Computed values

With DFT-PBEsol, we obtain for perovskite F3KZn (Pm-3m) a volume of 13 Å³ per atom. In the lab, F3KZn (Pm-3m) shows a volume of 13.29 Å³/atom (diffraction).

Calculations on Ta3WCN2 (Imm2) with WC yield a calculated band gap of 0.0 eV.

Calculations on CdCl6CrTl (P312) with hybrid DFT (HSE06) yield a largest spin moment on one atom of 2.943 μB.

With SevenNet-0 (machine-learned potential), we obtain for Ag2Cu2EuGe4Sr (C222) an energy of formation of -0.4 eV per atom.

Calculations on In2Ga2Bi2AsSb (C2) with PBEsol+D3 yield a calculated band gap of 0.0 eV.

Calculations on Al3Ni2Ru3Ti2 (P4mm) with hybrid DFT (HSE06) yield a density of states within about 0.2 eV of the Fermi level of 0.172 states/eV per atom.

Calculations on Mn2SeTe (Pmmn) (on the lattice of Cd2SeTe) with hybrid DFT (HSE06) yield a largest spin moment on one atom of 4.600 μB.

Calculations on NiO (Fm-3m) (+1.6% biaxial strain in the (001) plane, other dimensions held) with DFT-PBEsol (remark: not the ground state) yield a net moment of 0.6 μB per atom.